Simulation summary

Co3NiAl2 (Cm) (biaxial ε_∥ = +0.8%, (100) plane) was studied in MACE-MPA-0 (machine-learned potential), where its mean atomic volume equals 11.7 Å3/atom. MgSnCl6 (P312) was studied in GGA-PBEsol, where its shear modulus (VRH average) equals 19.00 GPa, its Young's modulus (Voigt–Reuss–Hill average) equals 48.22 GPa, its elastic stiffness c11 equals 57.19 GPa, its elastic stiffness c12 equals 21.74 GPa and its elastic stiffness c13 equals 22.64 GPa. Within GW (G0W0@r2SCAN), SrSnSb2O8 (C2/m) is found to have a calculated electronic band gap of 3.78 eV. Ag2MnGeS4 (I-4) (120° spiral magnetic order) was studied in GGA-PBEsol, where its total magnetic moment per atom equals 0.00 Bohr magnetons per atom. Within HISS, Ca3Ag2Ga (P4/mmm) (+2% biaxial strain in the (100) plane, other dimensions held) is found to have a density of states N(E) averaged over approximately E_F ± 0.2 eV of 0.531 states/eV per atom, a strain energy of 5.352 meV atom⁻¹ and a mean in-plane stress (negative in compression) of 1.592 GPa. Within SevenNet-0 (machine-learned potential), NiZn2Cu4 (R3m) is found to have an elastic stiffness c44 of 28.15 GPa, a Hill-averaged Poisson ratio of 0.386, a longitudinal acoustic velocity (polycrystalline average) of 4.530 km/s, a transverse elastic wave velocity in the polycrystal of 1.952 km/s and a Debye characteristic temperature from elastic data of 284.7 K. CuScTe2 (I-42d) was studied in HSE, where its calculated electronic band gap equals 1.92 eV. Within LDA, HfZrN2 (P-6m2) (initial space group P-6m2) (remark: doubtful) is found to have an avg. Fermi velocity v_F of 4.701 10⁵ m/s. Sc5Ag4Cd (P4/mmm) (at the lattice parameters of Sc5Ag4In) was studied in r²SCAN, where its mean nearest-neighbor separation equals 2.968 Å and its mean distance d_avg of the 14 nearest atoms from the Cd site equals 3.247 Å. Within OFR2, TiLi (P4/nmm) is found to have a formation energy per atom of 0.12 eV/atom. Within SevenNet-l3i5 (machine-learned potential), NaRhCl6 (R-3) is found to have an elastic stiffness c44 of 4.34 GPa, a Hill-averaged Poisson ratio of 0.341, a longitudinal acoustic velocity (polycrystalline average) of 2.387 km/s, a transverse elastic wave velocity in the polycrystal of 1.172 km/s and a Debye characteristic temperature from elastic data of 131.1 K. Within r2SCAN+SOC, AgSnBi (P-43m) (remark: doubtful: it includes the strain energy of another functional's geometry) is found to have a configurational energy (F-43m ordering taken as zero) of -3.711 meV atom⁻¹. Within HSE, Ag2S (Cmcm) (remark: doubtful: it relaxed to a cell whose proportions differ from the given one's by over 8%) is found to have a calculated lowest direct band-gap energy E_dir of 1.922 eV, a shear modulus (VRH average) of 8.51 GPa, a Young's modulus (Voigt–Reuss–Hill average) of 22.87 GPa, a Hill-averaged Poisson ratio of 0.344, a longitudinal acoustic velocity (polycrystalline average) of 2.421 km/s and a transverse elastic wave velocity in the polycrystal of 1.179 km/s. When Ag2S (P21/c) is measured, the band gap is 0.9 eV (300 K). Within r2SCAN+D3(BJ), CdI2-type SiS2 (P-3m1) is found to have a strong-absorption onset (α = 10 μm⁻¹) of 4.092 eV, a reflectance R at λ = 589 nm of 22.74 %, an optical constant n at 589 nm of 2.823, an extinction coefficient at 589 nm of 0.000, an optical constant n at 193 nm of 3.607 and an extinction coefficient at 193 nm of 1.880. TiMnO3 (R3c) (at 10 GPa) was studied in GGA-PBEsol, where its mean atomic volume equals 10.0 Å3/atom. As measured, TiMnO3 (R-3) at ambient pressure has a volume of 10.89 Å³/atom (diffraction). CrPt6P (P4/mmm) was studied in HLE17, where its total magnetic moment per atom equals 0.57 Bohr magnetons per atom.